{"formula": "AgAlSe2", "sg": "P42/m", "xc": "SevenNet-l3i5 (machine-learned potential)", "volume per atom [A^3/atom]": 32, "experiment": "AgAlSe2 (I-42d): volume = 23.83 Å³/atom (diffraction)"}
{"formula": "MgZn3V2O8", "sg": "R-3m", "xc": "MACE-MPA-0 (machine-learned potential)", "volume per atom [A^3/atom]": 11}
{"formula": "Li2ZnSiS2Te2", "sg": "C2", "xc": "DFT (r2SCAN)", "volume per atom [A^3/atom]": 23}
{"formula": "ordered K0.5Na1.5O", "sg": "Imma", "xc": "optB88-vdW", "volume per atom [A^3/atom]": 19}
{"formula": "MgPt4Ni4", "sg": "I4/mmm", "xc": "hybrid DFT (HSE06)", "remark": "doubtful", "volume per atom [A^3/atom]": 14}
{"formula": "La4AgZn2Al", "sg": "C2/m", "xc": "DFT (r2SCAN)", "volume per atom [A^3/atom]": 27}
{"formula": "La2YSbP", "sg": "Pmc21", "xc": "PET-OMAD-S (machine-learned potential)", "volume per atom [A^3/atom]": 28}
{"formula": "Al6B2N2As5P", "sg": "P1", "xc": "DFT-PBEsol", "remark": "doubtful: it relaxed to a cell whose proportions differ from the given one's by over 8%", "volume per atom [A^3/atom]": 17}